Calculated properties

PBE run on fcc Nb finished: volume per atom = 18.8 Å³ per atom; vs lab value: Nb (Im-3m): volume = 17.98 Å³/atom (diffraction)
RPBE run on trigonal CdSiCS in P3m1 finished: volume per atom = 16.5 Å³ per atom
revTPSS run on TlAl2CAs in P4mm, +1% biaxial strain in the (001) plane finished: volume per atom = 20.7 Å³ per atom
PBEsol run on Sr3Fe2O5 in Immm, +0.5% biaxial strain in the (001) plane finished: volume per atom = 13.5 Å³ per atom
r²SCAN+rVV10 run on hexagonal Zn₂InAlO₅ in P6₃/mmc, +2% biaxial strain in the (0001) plane finished: volume per atom = 11.5 Å³ per atom
PET-OMat-S (machine-learned potential) run on orthorhombic Ti₂PbSi in Pmn2₁ finished: volume per atom = 18.9 Å³ per atom
r2SCAN run on hexagonal CdZn₂S₃ in P6₃mc finished: volume per atom = 21.4 Å³ per atom
PBE run on trigonal Ag₆TeSe₅ in P3m1, -4.5% biaxial strain in the (0001) plane finished: volume per atom = 25.5 Å³ per atom
PET-OMat-S (machine-learned potential) run on Ni3Ag3Sn2 in Pm finished: volume per atom = 16.2 Å³ per atom
PBE+D3 run on cubic Cs₂LiBiBr₆ in Fm3̄m finished: volume per atom = 35.5 Å³ per atom
MACE-MPA-0 (machine-learned potential) run on orthorhombic Ti₄CN₃ in Pmmm finished: volume per atom = 9.7 Å³ per atom
PBEsol run on tetragonal Ba₃ZrTi₂O₉ in P4mm, -3.6% biaxial strain in the (001) plane finished: volume per atom = 13.3 Å³ per atom
PET-OMAD-S (machine-learned potential) run on orthorhombic Ag₂CuSn in Pmm2, +0.8% biaxial strain in the (001) plane finished: volume per atom = 16.9 Å³ per atom
MS2 run on monoclinic Ga₅AlN₄P₂ in Cm, +2% biaxial strain in the (001) plane finished: volume per atom = 14.0 Å³ per atom
PBE run on orthorhombic HfNiB₄ in Pbam finished: volume per atom = 8.8 Å³ per atom
PBE run on Ba2LaTaO6 in R-3 finished: volume per atom = 16.6 Å³ per atom
PET-OMat-S (machine-learned potential) run on orthorhombic ordered In₀.₅Ga₀.₅N in Pmn2₁ finished: volume per atom = 13.8 Å³ per atom
PBEsol run on rhombohedral Cd₂GeSiO₆ in R3, +1.6% uniaxial strain along [0001] finished: volume per atom = 10.9 Å³ per atom
PET-OMat-S (machine-learned potential) run on Na2PdGeO4 in P-3m1 finished: volume per atom = 14.5 Å³ per atom
AM05 run on monoclinic HfZr₂GeO₈ in Cm finished: volume per atom = 13.4 Å³ per atom
PBE run on rhombohedral GaP in R3̄m finished: volume per atom = 21.1 Å³ per atom; vs lab value: GaP (F-43m): volume = 20.24 Å³/atom (diffraction)
SevenNet-0 (machine-learned potential) run on tetragonal La₂RuAlO₆ in I4/m, +0.5% biaxial strain in the (001) plane finished: volume per atom = 12.0 Å³ per atom
SevenNet-l3i5 (machine-learned potential) run on epsilon-Co in P4₁32 finished: volume per atom = 11.2 Å³ per atom; vs lab value: Co (Fm-3m): volume = 11.17 Å³/atom (diffraction)
PBE run on trigonal Ta₂VC₃ in P3̄m1 finished: volume per atom = 10.5 Å³ per atom
PET-MAD-S 1.6+D3(BJ) (machine-learned potential) run on monoclinic MgCdZn₂Se₄ in Pm finished: volume per atom = 24.7 Å³ per atom
LDA run on trigonal RuRhCo₂ in P3m1, -1.5% biaxial strain in the (0001) plane finished: volume per atom = 11.5 Å³ per atom
rigid-ion Morse (force field) run on orthorhombic Li₂Si₂O₅ in Ccc2, +1% biaxial strain in the (001) plane finished: volume per atom = 11.7 Å³ per atom; vs lab value: unstrained Li2Si2O5 (Ccc2): volume = 11.23 Å³/atom (293 K, diffraction)
rigid-ion Morse (force field) run on trigonal ordered Ge₀.₂₅Si₀.₇₅O₂ in P3, +0.8% uniaxial strain along [0001] finished: volume per atom = 17.7 Å³ per atom
LDA run on ilmenite KSbO₃ finished: volume per atom = 15.1 Å³ per atom; vs lab value: volume = 15.11 Å³/atom (diffraction)
PBEsol run on rhombohedral GeSnSSe in R3m, +1% biaxial strain in the (0001) plane finished: volume per atom = 22.9 Å³ per atom
PBE run on CrVO4 in Cmmm, started as P2/m finished: volume per atom = 9.8 Å³ per atom; vs lab value: CrVO4 (Cmcm): volume = 11.38 Å³/atom (diffraction)
PBE run on orthorhombic MgZr₂O₅ in Cmcm finished: volume per atom = 13.7 Å³ per atom